Simulation summary

Calculations on beta-CuCNS [P6₃mc] (uniaxial [11̄00] strain of -2.4%) with GW (G₀W₀@PBE) yield a computed band gap of 3.1 eV. Experiment gives unstrained CuCNS (P63mc) a band gap of 3.6 eV.
With DFT-r2SCAN, we obtain for monoclinic Na₂CdPbO₄ [P2/m] a computed band gap of 1.0 eV.
With optB86b-vdW, we obtain for monoclinic Ti₆C₅S [C2/m] (at 9 GPa) a computed band gap of 0.0 eV.
Calculations on monoclinic La₂Zr₂O₇ [C2/m] (-3% (001) biaxial strain) with DFT-HSE06 yield a computed band gap of 5.8 eV.
Calculations on orthorhombic AgGaO₂ [Pna2₁] with B1WC yield a computed band gap of 1.6 eV. Experiment gives it a band gap of 2.2 eV (powder).
With MGGAC, we obtain for orthorhombic Ca₈BiSbTe₄Br₂ [C222] a computed band gap of 1.2 eV.
With PBEsol0, we obtain for beta-InSe (-1% (0001) biaxial strain) a computed band gap of 1.9 eV. Experimentally, InSe (P63/mmc) has a band gap of 1.34 eV (as the energy of the lowest free exciton, at 17 K, by optical absorption, on a single crystal).
With DFT-HSE06, we obtain for monoclinic Ca₅MnSe₆ [C2/m] a computed band gap of 2.9 eV.
Calculations on rhombohedral Ba₆Mo₂N₆O [R3̄] with DFT-HSE06 yield a computed band gap of 1.3 eV.
Calculations on monoclinic C₂₈H₁₈N₂O₂ [P2₁/c] with HSE06+D3(BJ) yield a computed band gap of 1.1 eV. When C28H18N2O2 (P21/c) is measured, the optical gap is 1.7 eV (film, UV-vis absorption edge).
With rSCAN, we obtain for Hf3Zr2VN6 [P3m1] a computed band gap of 0.0 eV.
Calculations on tetragonal ScO₂ [P4₂/mnm] with HISS yield a computed band gap of 0.0 eV.
With DD-r2SCANH, we obtain for orthorhombic Fr₃KBr₄ [Cmmm] (uniaxial [010] strain of -1.5%) a computed band gap of 6.7 eV.
Calculations on rhombohedral In₄Al₃As₄P₃ [R3m] (at 1.5 GPa) with DFT-HSE06 yield a computed band gap of 1.4 eV.
Calculations on orthorhombic Ba₂AgPd₃Zn₄ [C222] with HSE12s yield a computed band gap of 0.0 eV.
With AM05, we obtain for YAgCd [C2/m] a computed band gap of 0.0 eV.